formula	space group	case	method	remark	result	lab value
β-silicon nitride	P63/m	under biaxial strain of +1% in the (0001) plane	HSE06@PBE	-	theoretical VBM–CBM gap 5.93 eV	unstrained Si3N4 (amorphous): band gap 5.0 eV (approximate value)
Fe5Mn	P-3m1	under biaxial strain of -0.75% in the (0001) plane	PBEsol	-	DOS within ~0.2 eV of E_F 1.069 states/eV per atom; spin polarization around the Fermi energy 45.10 %; highest spin moment of any atom 2.085 μ_B; mean in-plane normal stress in the tension-positive convention -3.726 GPa	-
SnGeBi2Sb2Se8	P2	-	HSE06	doubtful: the step to a band edge, which was taken from another method's bands, may not hold here	theoretical VBM–CBM gap 0.00 eV	-
ordered GeS0.5Se0.5	Pmn21	under biaxial strain of -1% in the (010) plane	rev-vdW-DF2	-	theoretical minimum direct band gap 0.936 eV	unstrained GeS0.5Se0.5 (alloy, Pnma): smallest direct gap 1.38 eV (polarised absorption and photoreflectance)
Ti2ZrCa3O9	P4/mmm	-	rigid-ion Morse (force field)	-	G_H 103.8 GPa; Young's modulus E in the Hill approximation 261.0 GPa; elastic modulus C11 349.6 GPa; elastic modulus C12 89.14 GPa; elastic modulus C13 97.08 GPa; elastic modulus C33 348.6 GPa	-
zinc indium selenide (ZnIn2Se4)	I-4	-	PBE0@PBE	-	theoretical minimum direct band gap 2.384 eV	smallest direct gap 1.82 eV (thiogallate, 300 K, optical)
WC-type NbN	P-6m2	-	PET-OMat-S (machine-learned potential)	without LO-TO splitting	top zone-centre optical mode 530 1/cm	-
pyrite iridium disulfide	-	-	PET-OMAD-S (machine-learned potential)	-	V/N 15.2 Å3/atom	IrS2 (Pnma): volume 16.54 Å³/atom (diffraction)
B11 CuTi	-	-	LDA	-	DOS within ~0.2 eV of E_F 0.585 states/eV per atom; mean Fermi speed 4.082 10⁵ m/s; relative total energy (P-6m2 phase taken as zero) -235.2 meV atom⁻¹	-
ordered W0.75Mo0.25Se2	Pmm2	-	PET-OMat-S+D3(BJ) (machine-learned potential)	-	V/N 19.9 Å3/atom	-
TiN	Fm-3m	on the lattice of ZrN	PBE	-	DOS within ~0.2 eV of E_F 0.607 states/eV per atom; mean Fermi speed 5.321 10⁵ m/s; G_H 76.48 GPa; Young's modulus E in the Hill approximation 175.5 GPa; elastic modulus C11 133.7 GPa; elastic modulus C12 57.68 GPa	unstrained TiN (NaCl type, Fm-3m): Young's modulus 390 GPa; unstrained TiN (cubic, Fm-3m): shear modulus 192 GPa
AlGa2InAs4	Pm	-	PBE+D3	-	electron band mass 0.03 m₀	-
Mn3Ga	Pm-3n	-	PBE	-	magnetic moment 0.23 μ_B/atom	Mn3Ga (D0_22, I4/mmm): saturation moment per atom 0.1 μB
CuBiO3	R-3c	-	SevenNet-l3i5 (machine-learned potential)	-	G_H 34.90 GPa; Young's modulus E in the Hill approximation 92.91 GPa; elastic modulus C11 190.6 GPa; elastic modulus C12 124.1 GPa; elastic modulus C13 68.91 GPa; elastic modulus C33 74.99 GPa	-
pyrite-type CdSe2	-	-	PBE	-	electron band mass 0.42 m₀	-
CdZn4MgO6	P3m1	under biaxial strain of +1.6% in the (0001) plane	HSE06@PBE	-	theoretical minimum direct band gap 1.915 eV	-
SnNiAg2	Pmmn	-	SevenNet-0 (machine-learned potential)	without LO-TO splitting	top zone-centre optical mode 178 1/cm	-
lead metastannate (PbSnO3)	Amm2	under biaxial strain of +0.75% in the (010) plane	LDA	-	V/N 13.5 Å3/atom	unstrained PbSnO3 (Fd-3m): volume 15.39 Å³/atom (diffraction)
Si3Ge2Sn	P3m1	under biaxial strain of +0.5% in the (0001) plane	r²SCAN	-	elastic strain energy 0.574 meV atom⁻¹; mean in-plane normal stress in the tension-positive convention 0.889 GPa	-
CdPbTe2	R-3m	-	PET-OMat-S (machine-learned potential)	-	V/N 32.0 Å3/atom	-
Y2InN3	I4/mmm	-	PBEsol	-	lowest ω_opt(Γ) (< 0 if imaginary) 103.2 1/cm	-
Co6TiSi6	P6/mmm	at the lattice parameters of TiCo6Ge6	PBEsol	-	DOS within ~0.4 eV of E_F 0.761 states/eV per atom; spin polarization around the Fermi energy -1.30 %; highest spin moment of any atom 0.241 μ_B	-
zircon-type scandium phosphate	I41/amd	-	r²SCAN	-	theoretical minimum direct band gap 5.421 eV	-
wurtzite indium antimonide	P63mc	+3.6% strain along [11-20], no Poisson relaxation	PBE	-	theoretical VBM–CBM gap 0.00 eV	unstrained InSb (zincblende, F-43m): band gap 0.18 eV (298 K)